Computed values

Sr2CoO2Cl2 (space group I4/mmm) by r2SCAN => cell parameter a 4.032 Å, unit-cell parameter c 15.27 Å, density ρ 4.509 g/cc, ⟨d_NN⟩ 2.390 Å; vs measured: a = 4.063, c = 15.125 Å (powder X-ray diffraction)
In2Sb2S3Se3 (space group R3m) by r2SCAN+D3(BJ) => cell parameter a 3.934 Å, unit-cell parameter c 55.56 Å, density ρ 5.393 g/cc, ⟨d_NN⟩ 2.682 Å, minimum distance from Sb to its nearest neighbors 2.653 Å, maximum first-shell bond length around antimony 2.982 Å
VPd2 (space group Immm), -0.8% uniaxial strain along [001] by r2SCAN => cell parameter a 2.719 Å, b lattice parameter 3.790 Å, unit-cell parameter c 8.196 Å, density ρ 10.37 g/cc, ⟨d_NN⟩ 2.676 Å, minimum distance from V to its nearest neighbors 2.687 Å; vs measured: VPd2 (Immm): a = 2.75, b = 3.751, c = 8.25 Å (diffraction, on the paper's own axes)
Al3 Ga1 N4 (space group Pm) by r2SCAN => cell parameter a 5.038 Å, b lattice parameter 3.125 Å, unit-cell parameter c 5.411 Å, density ρ 4.029 g/cc, ⟨d_NN⟩ 1.893 Å, conventional-cell β 90.05 degrees
BaZnIn3 (space group I4mm) by r2SCAN => cell parameter a 4.778 Å, unit-cell parameter c 12.02 Å, density ρ 6.624 g/cc, ⟨d_NN⟩ 2.933 Å
SrYAu2Zn2 (space group P-3m1) by r2SCAN => cell parameter a 4.539 Å, unit-cell parameter c 7.701 Å, density ρ 8.475 g/cc, ⟨d_NN⟩ 2.831 Å
TaPt2 (space group Cmcm) by PBEsol => cell parameter a 8.390 Å, b lattice parameter 4.799 Å, unit-cell parameter c 4.724 Å, density ρ 19.94 g/cc, ⟨d_NN⟩ 2.707 Å, minimum distance from Pt to its nearest neighbors 2.707 Å; vs measured: a = 8.403, b = 4.785, c = 4.744 Å (diffraction, on the paper's own axes)
Li1 Mg1 Pt1 Sn1 (space group F-43m) by PBEsol => cell parameter a 6.415 Å, density ρ 8.683 g/cc, ⟨d_NN⟩ 2.778 Å; vs measured: a = 6.368 Å (powder X-ray diffraction)
ZrAgGa (space group Amm2) by r2SCAN => cell parameter a 3.140 Å, b lattice parameter 4.489 Å, unit-cell parameter c 7.772 Å, density ρ 8.149 g/cc, ⟨d_NN⟩ 2.737 Å, average distance from Ga to its 3 nearest neighbors 2.591 Å
high-pressure clinoenstatite (MgSiO3) (space group C2/c) by HSE06 => cell parameter a 9.427 Å, b lattice parameter 8.853 Å, unit-cell parameter c 5.010 Å, density ρ 3.274 g/cc, ⟨d_NN⟩ 1.696 Å, conventional-cell β 103.1 degrees; vs measured: MgSiO3 (enstatite, Pbca): density = 3.19 g/cm³ (initial density before shock)
Ge4 Sn1 (space group R3m), P = 1.5 GPa by r2SCAN => cell parameter a 4.115 Å, unit-cell parameter c 50.46 Å, density ρ 5.509 g/cc, ⟨d_NN⟩ 2.487 Å, minimum distance from Ge to its nearest neighbors 2.436 Å, maximum first-shell bond length around germanium 2.632 Å
CLYC (Cs2LiYCl6) by r2SCAN => cell parameter a 10.47 Å, density ρ 3.319 g/cc, ⟨d_NN⟩ 2.827 Å; vs measured: a = 10.479 Å (elpasolite (cubic K2NaAlF6 type), powder X-ray diffraction), density = 3.31 g/cm³
2H-SnS2 (space group P-3m1), P = 1.5 GPa by r2SCAN+D3(BJ) => cell parameter a 3.639 Å, unit-cell parameter c 5.739 Å, density ρ 4.612 g/cc, ⟨d_NN⟩ 2.559 Å, minimum distance from Sn to its nearest neighbors 2.559 Å, maximum first-shell bond length around tin 2.559 Å; vs measured: SnS2 (P-3m1) at ambient pressure: density = 4.5 g/cm³ (288 to 298 K); SnS2 (hexagonal, P-3m1) at ambient pressure: a = 3.648, c = 5.899 Å
Hf3 O8 Ti1 (space group C2/m) by r2SCAN => cell parameter a 9.526 Å, b lattice parameter 6.319 Å, unit-cell parameter c 4.787 Å, density ρ 8.199 g/cc, ⟨d_NN⟩ 2.015 Å, conventional-cell β 90.08 degrees
YAlO3 (space group Pnma), -1.6% biaxial strain in the (001) plane by r2SCAN => cell parameter a 5.241 Å, b lattice parameter 7.260 Å, unit-cell parameter c 5.239 Å, density ρ 5.461 g/cc, ⟨d_NN⟩ 1.959 Å, minimum distance from Y to its nearest neighbors 2.253 Å; vs measured: YAlO3 (perovskite, Pnma): a = 3.68 Å (pseudocubic one-formula cell, on the paper's own axes); unstrained YAlO3 (perovskite, Pnma): density = 5.35 g/cm³ (from unit-cell volume)
P1 Ru1 Sr1 (space group P4/nmm), -1.6% (001) biaxial strain by r2SCAN => cell parameter a 3.955 Å, unit-cell parameter c 9.201 Å, density ρ 5.068 g/cc, ⟨d_NN⟩ 2.607 Å, minimum distance from P to its nearest neighbors 2.316 Å, maximum first-shell bond length around phosphorus 2.316 Å
Mg4 Se1 Te3 (space group R3m) by r2SCAN => cell parameter a 4.478 Å, unit-cell parameter c 43.97 Å, density ρ 3.647 g/cc, ⟨d_NN⟩ 2.710 Å, minimum distance from Te to its nearest neighbors 2.770 Å, maximum first-shell bond length around tellurium 2.796 Å
C1 Mo1 N1 Nb1 (space group P-6m2) by r2SCAN => cell parameter a 2.938 Å, unit-cell parameter c 11.48 Å, density ρ 8.316 g/cc, ⟨d_NN⟩ 2.212 Å
S1 Te2 Zn3 (space group P63mc) by r2SCAN => cell parameter a 4.156 Å, unit-cell parameter c 20.46 Å, density ρ 5.245 g/cc, ⟨d_NN⟩ 2.489 Å
Al2 S2 Se1 (space group I41md) by r2SCAN => cell parameter a 6.863 Å, unit-cell parameter c 10.43 Å, density ρ 2.664 g/cc, ⟨d_NN⟩ 2.287 Å, average distance from Se to its 2 nearest neighbors 2.337 Å
Cd1 P4 S1 Tl4 (space group R3m) by r2SCAN => cell parameter a 4.258 Å, unit-cell parameter c 52.11 Å, density ρ 6.612 g/cc, ⟨d_NN⟩ 2.588 Å, minimum distance from S to its nearest neighbors 2.614 Å, maximum first-shell bond length around sulfur 2.615 Å
Ge1 Si4 Sn1 (space group P3m1), P = 2 GPa by r2SCAN => cell parameter a 3.969 Å, unit-cell parameter c 9.773 Å, density ρ 3.782 g/cc, ⟨d_NN⟩ 2.393 Å, minimum distance from Ge to its nearest neighbors 2.394 Å, maximum first-shell bond length around germanium 2.417 Å
NbPd3 (space group P63/mmc) by r2SCAN => cell parameter a 5.509 Å, unit-cell parameter c 4.656 Å, density ρ 11.18 g/cc, ⟨d_NN⟩ 2.738 Å
Cl4 Cu1 Y1 (space group I-4) by r2SCAN (remark: doubtful: two programs disagree under PBEsol) => cell parameter a 5.613 Å, unit-cell parameter c 10.77 Å